Simulation summary

Crystal; Symmetry; Case; Theory; Remark; Result; lab value
Ti6C5; #12; -; r2SCAN meta-GGA; -; "highest mode slope 3.0 cm-1/GPa; highest mode Gruneisen parameter 0.90; least Gruneisen parameter of modes from 50 cm-1 0.9; bulk modulus 215 GPa"; -
K2(H6TeO6)(SeO4) (potassium selenate tellurate); #15; -; r2SCAN meta-GGA; -; "mean phonon frequency (K) 104 cm-1; mean phonon frequency (H) 1653 cm-1; mean phonon frequency (Te) 237 cm-1; mean phonon frequency (Se) 328 cm-1; mean phonon frequency (O) 436 cm-1"; -
CaSiTeO6; P312; at 600 K; r2SCAN meta-GGA; -; "lattice thermal conductivity 6.3 W/(m K); isotopically pure lattice thermal conductivity 6.3 W/(m K); lattice thermal conductivity in 100 nm grains 4.9 W/(m K); lattice thermal diffusivity 2.0 mm²/s; isochoric heat capacity 3.13 MJ/(m³ K); heat capacity weighted anharmonic linewidth percent of frequency 2.0"; -
Zr5AlSn3; P63/mcm; -; r2SCAN meta-GGA; -; "root mean square Fermi speed 0.31 ×10⁶ m/s; coupling weighted logarithmic mean phonon energy 14 meV; coupling weighted root mean square phonon energy 17 meV; lambda times mean square phonon energy 140 meV²; phonon energy below which half of lambda lies 14 meV; highest phonon energy 42 meV"; -
Cs4Cu3F10; C2; -; r2SCAN meta-GGA; -; volume 18.3 Å³ per atom; Cs4Cu3F10 (P-1): volume = 18.43 Å³/atom (diffraction)
PrBi2O4Cl; #123; -; r2SCAN meta-GGA; 4f levels left out; "energy above hull 0.0 meV/atom; density 7.72 g/cm³; formation energy with spin-orbit coupling -2.053 eV/atom"; -
Zr3GeO8; I-42m; at 300 K; r2SCAN meta-GGA; -; "frequency below which heat is carried (50%) 87 cm-1; frequency below which heat is carried (90%) 291 cm-1"; -
FeSn(BO3)2; P-1; -; r2SCAN+U; -; "mean on site force constant (Fe) 148 N/m; mean on site force constant (Sn) 420 N/m; mean on site force constant (B) 618 N/m; mean on site force constant (O) 343 N/m"; -
ZnIn2SnO6; #146; holes; r2SCAN+SOC; -; "Seebeck coefficient at 600 K (doping 1e+18 per cm³) 854 μV/K; Seebeck coefficient at 600 K (doping 1e+19 per cm³) 656 μV/K; Seebeck coefficient at 600 K (doping 1e+20 per cm³) 458 μV/K; Seebeck coefficient at 600 K (doping 1e+21 per cm³) 263 μV/K"; -
C2H8NNaO6P2; #2; holes; r2SCAN+SOC; -; "Seebeck coefficient at 300 K (doping 1e+18 per cm³) 655 μV/K; Seebeck coefficient at 300 K (doping 1e+19 per cm³) 456 μV/K; Seebeck coefficient at 300 K (doping 1e+20 per cm³) 260 μV/K; Seebeck coefficient at 300 K (doping 1e+21 per cm³) 81 μV/K"; -
LTO La2NiO4; -; La 3d5/2 core level; r2SCAN+U; -; binding energy from the valence band top 829.82 eV; -
Ca4PrO(BO3)3; Cm; -; r2SCAN meta-GGA; -; "refractive indices for light polarised (at θ = 27° from z and φ = 180° from x) 1.727; refractive indices for light polarised (along b) 1.752; refractive indices for light polarised (at θ = 63° from z and φ = 0° from x) 1.760"; -
NaTlF4; #152; -; r2SCAN meta-GGA; -; "elastic constant (C11) 101 GPa; elastic constant (C12) 45.6 GPa; elastic constant (C13) 54.3 GPa; elastic constant (C33) 84.9 GPa; elastic constant (C44) 36.6 GPa; elastic constant (C14) -11.3 GPa"; -
BaCaMgBi2; #36; -; r2SCAN meta-GGA; -; "powder d 29.2 pm/V; largest d with pump and harmonic polarised alike 59.2 pm/V; Miller ratio 0.032 pm/V"; -
Mg2InTaO6; #146; -; r2SCAN meta-GGA; -; "mean on site force constant (Mg) 166 N/m; mean on site force constant (In) 277 N/m; mean on site force constant (Ta) 522 N/m; mean on site force constant (O) 218 N/m"; -
rhombohedral BiAlO3; #161; electrons; HSE06+SOC; -; "Seebeck coefficient at 900 K (doping 1e+18 per cm³) -629 μV/K; Seebeck coefficient at 900 K (doping 1e+19 per cm³) -432 μV/K; Seebeck coefficient at 900 K (doping 1e+20 per cm³) -239 μV/K; Seebeck coefficient at 900 K (doping 1e+21 per cm³) -85 μV/K"; -
Pd5InS; #123; -; r2SCAN meta-GGA; -; "resistivity at 300 K (a) 46 μΩ cm; resistivity at 300 K (c) 33 μΩ cm"; -
Cu2MoSe4; #121; -; HSE06+SOC; -; "undoped Seebeck coefficient (a, 900 K) 394 μV/K; undoped Seebeck coefficient (c, 900 K) 247 μV/K"; -
Ca6ZrS8; #225; -; r2SCAN meta-GGA; -; "highest phonon frequency 352 cm-1; highest longitudinal phonon frequency at gamma 352 cm-1; mean phonon frequency 204 cm-1; Debye temperature of the mean phonon frequency 392 K; widest phonon gap 0 cm-1; zero point energy 38.0 meV/atom"; -
LaZnInS3; #62; for T = 300 K; r2SCAN meta-GGA; -; "lattice thermal conductivity 0.68 W/(m K); isotopically pure lattice thermal conductivity 0.68 W/(m K); lattice thermal conductivity in 100 nm grains 0.59 W/(m K); lattice thermal diffusivity 0.42 mm²/s; isochoric heat capacity 1.61 MJ/(m³ K); heat capacity weighted anharmonic linewidth percent of frequency 5.8"; -
SrBi2B4O10; P-1; holes; r2SCAN+SOC; -; "Seebeck coefficient at 600 K (doping 1e+18 per cm³) 740 μV/K; Seebeck coefficient at 600 K (doping 1e+19 per cm³) 542 μV/K; Seebeck coefficient at 600 K (doping 1e+20 per cm³) 343 μV/K; Seebeck coefficient at 600 K (doping 1e+21 per cm³) 138 μV/K"; -
Zr6RuTe2; P-62m; -; r2SCAN meta-GGA; -; "resistivity rise at 300 K 0.35 % per K; resistivity at 77 K 12 μΩ cm; resistivity of 8nm wire along best of three axes at 300 K 35 μΩ cm; current weighted mean free path at 300 K 3.1 nm; Drude lifetime at 300 K 6.2 fs; electronic thermal conductivity by Wiedemann Franz at 300 K 12 W/(m K)"; -
orthorhombic distrontium silicide; -; electrons; r2SCAN+SOC; The undoped crystal's own electrons and holes change the coefficient by 10 μV/K or more up to 10¹⁹ per cm³ at 900 K, and the second set's often at heavier doping and lower temperature too. Those values hang on the gap, and on giving electrons and holes the same relaxation time. r2SCAN usually makes a gap too narrow. HSE06 gives these bands a gap of 0.83 eV; "Seebeck coefficient at 600 K (doping 1e+18 per cm³) -440 μV/K; Seebeck coefficient at 600 K (doping 1e+19 per cm³) -256 μV/K; Seebeck coefficient at 600 K (doping 1e+20 per cm³) -108 μV/K; Seebeck coefficient at 600 K (doping 1e+21 per cm³) -80 μV/K"; -
Na3YBr6 (sodium yttrium bromide); #14; -; r2SCAN and r2SCAN+rVV10; -; highest polar longitudinal frequency 241 cm-1; -